Within AM05, YAlO3 [R-3] is found to have a cell volume per atom of 11 Å³ per atom. Experiment gives YAlO3 (P63/mmc) a volume of 12.34 Å³/atom (diffraction).

CsGaS2-mC16 [C2/c] (-1% uniaxial strain along [010]) was studied in PBE+D4, where its cell volume per atom equals 31 Å³ per atom. Measurements on unstrained CsGaS2 (C2/c) find a volume of 30.83 Å³/atom (diffraction).

HfPtS2Se2 [P2/m, monoclinic] was studied in r²SCAN+rVV10 (remark: without LO-TO splitting), where its highest optical phonon frequency at Γ equals 328 cm⁻¹.

Co3Ni2Si10 [C2/m, monoclinic] (-3% uniaxial strain along [010]) was studied in PBE, where its unit cell dimension a equals 12.67 Å, its lattice parameter b equals 3.686 Å, its unit cell dimension c equals 9.370 Å, its density equals 4.971 g/cm^3, its average nearest-neighbour interatomic distance equals 2.304 Å and its shortest bond length from Ni to its first coordination sphere equals 2.315 Å.

fluorite-type CoSi2 [Fm-3m] was studied in PBE, where its K0 equals 179 GPa. In experiments on CoSi2 (Fm-3m), the bulk modulus is 158 GPa (298 K, 660 A film on Si(100), from fitted C11 and C12, Brillouin scattering).

TaWN2 [P-6m2] (-1.5% biaxial strain in the (10-10) plane) was studied in PBEsol, where its DOS near EF (about ±0.2 eV) equals 0.401 states/eV per atom, its average Fermi velocity equals 5.713 10⁵ m/s, its E(ε) − E(0) equals 12.28 meV per atom and its average in-plane stress (tensile positive) equals -12.66 GPa.

CuPt-type InGaAs2 was studied in PBE+rVV10L (remark: doubtful: it includes the strain energy of another functional's geometry), where its E_form equals -0.2 eV atom⁻¹.

Y2ZnO4 [R3m, rhombohedral] was studied in MACE-MPA-0 (machine-learned potential), where its elastic stiffness c44 equals 49.20 GPa, its Poisson's ratio (Hill) equals 0.339, its polycrystalline longitudinal elastic wave velocity vl equals 6.072 km/s, its transverse sound velocity vt of the polycrystalline aggregate equals 2.996 km/s and its Debye temperature ΘD from the average sound velocity equals 407.0 K.

Within PBE, Mn4Hf4Ge7 [I4/mmm, tetragonal] is found to have a cell volume per atom of 16 Å³ per atom.

La2FeSiO6 [P4/mmm] was studied in PBE (remark: doubtful: it includes the strain energy of another functional's geometry), where its E_form equals -2.7 eV atom⁻¹.

Within rev-vdW-DF2, NiAsS3 [C2/m, monoclinic] (on the lattice of NiPS3) is found to have a DOS near EF (about ±0.2 eV) of 0.770 states/eV per atom.

BaCaZr2O6 [Pm, monoclinic] was studied in LDA, where its hole conductivity effective mass (directional harmonic mean) equals 1.642 m0.